Computed values

| crystal | symmetry | method | remark | highest zone-center phonon frequency [cm-1] | experiment |
|---|---|---|---|---|---|
| C$_{20}$H$_{8}$S$_{2}$ | P2$_{1}$/c, no. 14 | PET-OMAD-S+D3(BJ) (machine-learned potential) | without LO-TO splitting | 3099 | - |
| Ge$_{4}$SeTe$_{3}$ | Cm, no. 8 | PET-OMAD-S (machine-learned potential) | without LO-TO splitting | 180 | - |
| CdMg$_{5}$S$_{5}$Se | P3m1, no. 156 | PBEsol | without LO-TO splitting | 388 | - |
| IrCu$_{11}$ | C2/m, no. 12 | PET-OMat-S (machine-learned potential) | without LO-TO splitting | 249 | - |
| Ag$_{5}$Pt$_{4}$Ni | Pmmm, no. 47 | MACE-MPA-0 (machine-learned potential) | without LO-TO splitting | 189 | - |
| NbS2 | I41/a | MACE-MPA-0 (machine-learned potential) | doubtful: it relaxed to a cell whose proportions differ from the given one's by over 8%; without LO-TO splitting | 362 | NbS2 (3-layer polytype, R3m): highest zone-centre phonon = 450 cm⁻¹ (Raman spectroscopy) |
| RbNaRhF$_{6}$ | P312, no. 149 | PBEsol | without LO-TO splitting | 577 | - |
| ZrRh4Ga3 | R-3m | PET-MAD-S 1.6 (machine-learned potential) | without LO-TO splitting | 240 | - |
| YbGa$_{2}$P$_{2}$ | P-3m1, no. 164 | PBEsol | without LO-TO splitting | 317 | - |
| VRhCoPd | Pmmm | MACE-MPA-0 (machine-learned potential) | without LO-TO splitting | 223 | - |
| V$_{3}$PbC | Cmcm, no. 63 | PET-OMAD-S (machine-learned potential) | without LO-TO splitting | 773 | - |
| V2Mn3Au | P63/mmc | r²SCAN | without LO-TO splitting | 378 | - |